monoclinic KCrF3, under biaxial strain of -2.4% in the (001) plane by DFT-PBE -> unit-cell edge length a 7.824 Å, b-axis length 8.541 Å, c-axis lattice parameter 5.892 Å, density 3.297 g/cm³, average nearest-neighbor distance 2.138 Å, minimum first-shell distance around F 1.978 Å; vs lab value: KCrF3 (monoclinic perovskite (I112/m), C2/m): a = 5.807, b = 5.814, c = 8.587 Å (10 K, I112/m setting, neutron powder diffraction, on the paper's own axes)
CdSn3O4 (Pmm2), at 4.5 GPa by r2SCAN+D3(BJ) -> unit-cell edge length a 3.677 Å, b-axis length 7.621 Å, c-axis lattice parameter 4.416 Å, density 7.147 g/cm³, average nearest-neighbor distance 2.151 Å, minimum first-shell distance around Cd 2.222 Å
MnPdPtNi (#47) by DFT-PBE -> unit-cell edge length a 3.709 Å, b-axis length 3.856 Å, c-axis lattice parameter 3.888 Å, density 12.40 g/cm³, average nearest-neighbor distance 2.675 Å, minimum first-shell distance around Pt 2.675 Å
IrCoSi2 (#4), ε_[001] = +1.2%, uniaxial by DFT-PBEsol -> unit-cell edge length a 4.541 Å, b-axis length 4.575 Å, c-axis lattice parameter 4.634 Å, density 10.60 g/cm³, average nearest-neighbor distance 2.360 Å, minimum first-shell distance around Ir 2.388 Å
PbZrO3 (#99), under biaxial strain of -1.5% in the (001) plane by DFT-PBE -> unit-cell edge length a 4.102 Å, c-axis lattice parameter 4.422 Å, density 7.731 g/cm³, average nearest-neighbor distance 2.135 Å, minimum first-shell distance around O 1.967 Å, longest center-to-vertex distance in the O coordination polyhedron 2.090 Å; vs lab value: unstrained PbZrO3 (Pbam): density = 8.3 g/cm³
ZnBi (#61) by DFT-PBEsol -> unit-cell edge length a 6.378 Å, b-axis length 7.946 Å, c-axis lattice parameter 8.294 Å, density 8.670 g/cm³, average nearest-neighbor distance 2.686 Å, minimum first-shell distance around Bi 2.730 Å
V3Hf2Ta3C8 (#6), under biaxial strain of +2% in the (100) plane by DFT-PBE -> unit-cell edge length a 6.231 Å, b-axis length 4.516 Å, c-axis lattice parameter 7.133 Å, density 10.68 g/cm³, average nearest-neighbor distance 2.150 Å, minimum first-shell distance around C 2.051 Å
ordered Ga0.6Al0.4N (#119) by DFT-r2SCAN -> unit-cell edge length a 3.150 Å, c-axis lattice parameter 22.20 Å, density 5.023 g/cm³, average nearest-neighbor distance 1.915 Å
Bi2RuVO6 (#123), under 12 GPa by DFT-PBEsol -> unit-cell edge length a 5.359 Å, c-axis lattice parameter 3.896 Å, density 9.884 g/cm³, average nearest-neighbor distance 2.047 Å, minimum first-shell distance around Bi 2.679 Å, longest center-to-vertex distance in the Bi coordination polyhedron 2.718 Å
ZrFe6Ge6 (#191) by DFT-r2SCAN -> unit-cell edge length a 5.064 Å, c-axis lattice parameter 8.160 Å, density 7.899 g/cm³, average nearest-neighbor distance 2.539 Å, minimum first-shell distance around Ge 2.507 Å, longest center-to-vertex distance in the Ge coordination polyhedron 2.799 Å; vs lab value: a = 5.053, c = 8.028 Å (300 K, powder neutron diffraction)
ordered Ga0.25Al0.75N (#156) by DFT-PBEsol -> unit-cell edge length a 3.130 Å, c-axis lattice parameter 10.08 Å, density 4.013 g/cm³, average nearest-neighbor distance 1.902 Å, minimum first-shell distance around Al 1.897 Å, longest center-to-vertex distance in the Al coordination polyhedron 1.901 Å
YAlSe3 (#155), under biaxial strain of -3% in the (0001) plane by DFT-PBEsol -> unit-cell edge length a 6.588 Å, c-axis lattice parameter 18.73 Å, density 4.993 g/cm³, average nearest-neighbor distance 2.601 Å, minimum first-shell distance around Al 2.555 Å, longest center-to-vertex distance in the Al coordination polyhedron 2.597 Å